First-principles data

DFT-r2SCAN predicts that ScInN2 [P4/mmm] (-3% uniaxial strain along [110]) has an E(ε) − E(0) of 10.49 meV/atom and a tension-positive uniaxial stress of -9.476 GPa.
GW (G₀W₀@PBE) predicts that cubic perovskite CsSnBr3 has a calculated lowest direct bandgap of 1.176 eV.
DFT-r2SCAN gives ReFeAs [P-62m] (10 GPa) a total magnetic moment per atom of 0.30 μB per atom.
HSE06@PBE predicts that SnGeSb4Se8 [P1] (remark: doubtful: the step to a band edge, which was taken from another method's bands, may not hold here) has a calculated band gap of 0.50 eV.
PET-OMAD-S (machine-learned potential) gives CdZnO2 [Pmc21] (+2% strain applied along the [001] axis) an atomic volume of 13.9 Å3/atom.
PBE+D3(BJ) gives HfMoNbS6 [P3m1] an average DOS within approximately ±0.2 eV of the Fermi level of 0.394 states/eV per atom.
DFT-r2SCAN predicts that a 2D form of MgAl2H8 (remark: without LO-TO splitting) has a highest optical phonon frequency at Γ of 2083 cm^-1.
Experiment gives unstrained LiFePO4 (Pnma) an ordered moment of 4.09 μB (for Fe). DFT-r2SCAN gives olivine LiFePO4 (-3% biaxial strain in (001), no Poisson relaxation) (remark: not the ground state) a largest on-site spin moment of 3.647 μ_B.
DFT-PBEsol predicts that K2OsCl4Br2 [Imm2] (1.5 GPa) has an atomic volume of 24.9 Å3/atom.
SevenNet-0 (machine-learned potential) gives Ni2GeSi [Pmc21] a GH of 35.45 GPa and a VRH Young's modulus of 98.49 GPa.
DFT-PBE predicts that Ge3Si13 [Cm] ((001) biaxial strain, ε = -0.8%) has an average electron effective mass of 0.28 m_e.
DFT-PBEsol gives NiRu [R-3m] (at the lattice parameters of NiCu) (remark: doubtful) a total magnetic moment per atom of 0.00 μB per atom.
As measured, AlRu (Pm-3m) has a formation enthalpy of -124.1 kJ/mol (powder, direct synthesis calorimetry). rSCAN predicts that B2 AlRu has a formation energy per atom of -0.71 eV/atom.
DFT-r2SCAN gives Sr3Hf2ZrO9 [P4/mmm] ((001) biaxial strain, ε = -3%) an average electron effective mass of 0.49 m_e.
Experimentally, BiTeCl (P63mc) has a band gap of 0.77 eV (an absorption edge that doping may raise slightly, at 5 K, by infrared transmission, on thin flakes). HSE06@PBE gives BiTeCl [P63mc] ((0001) biaxial strain, ε = +3%) a calculated band gap of 1.41 eV.
DFT-PBE predicts that In2AlAs2Sb [P3m1] (2 GPa) has an atomic volume of 28.8 Å3/atom.
DFT-PBE gives La2ScAlO6 [P-6m2] a hole eff. mass (directional harmonic avg.) of 2.365 m_e.
DFT-PBEsol predicts that Ce2GaSb4As [I4mm] has an a of 4.392 Å, a unit-cell parameter c of 19.57 Å, a density of 8.021 g/cm3 and an average nearest-neighbor distance of 3.106 Å.
PET-OMAD-S (machine-learned potential) gives MoZrS4 [Cmmm] an atomic volume of 20.2 Å3/atom.
CHGNet 0.3.0 (machine-learned potential) gives cubic CsPbBr3 [Pm-3m] (+3.6% [001]/[110] shear strain) (remark: without LO-TO splitting) a highest optical phonon frequency at Γ of 95 cm^-1.
DFT-r2SCAN gives SnGeO4 [P-421m] an atomic volume of 10.7 Å3/atom.
DFT-r2SCAN predicts that La3GdPt4Bi4 [P-43m] (+1.5% strain applied along the [001] axis) has a total magnetic moment per atom of 0.59 μB per atom.
DFT-PBE gives HfMoN2F2 [P-4m2] (at the lattice parameters of HfZrN2F2) a total magnetic moment per atom of 0.33 μB per atom.
DFT-r2SCAN gives InGa4Sb5 [R3m] an atomic volume of 30.2 Å3/atom.